Computed values

Ti$_{3}$BaO$_{6}$ (space group P4/mmm) by MACE-MPA-0 (machine-learned potential) → lowest ω$_{opt}$(Γ) (< 0 if imaginary) -186.3 1/cm
cobalt chloride, freestanding sheet, in-plane uniaxial ε = +2%, ⊥ shortest lattice translation, other dimensions kept constant by DFT-PBE → IP 6.3 eV
lonsdaleite-type tin by MACE-MPA-0 (machine-learned potential) → average volume per atom 36 Å^3/atom; vs measured: Sn (I41/amd): volume 27.05 Å³/atom (diffraction)
BiAsSe2Te (space group R3m), on the lattice of BiSbSe2Te by DFT-PBEsol → calculated smallest direct gap 0.399 eV
W$_{3}$NbCN$_{3}$ (space group P3m1), at the lattice parameters of VW$_{3}$CN$_{3}$ by DFT-r2SCAN → DOS near E$_{F}$ (about ±0.2 eV) 0.343 states/eV per atom
NiFeTe$_{2}$ (space group P$\bar{3}$m1), (10$\bar{1}$0) biaxial strain, ε = -4.5% by MACE-MPA-0 (machine-learned potential) → E$_{strained}$ − E$_{unstrained}$ 31.33 meV per atom, mean in-plane normal stress in the tension-positive convention -6.656 GPa
ZrHf$_{3}$O$_{8}$ (space group P$\bar{4}$m2) by DFT-PBE → E$_{form}$ -3.5 eV per atom
GeS, sheet by DFT-PBE → calculated band-gap energy 1.7 eV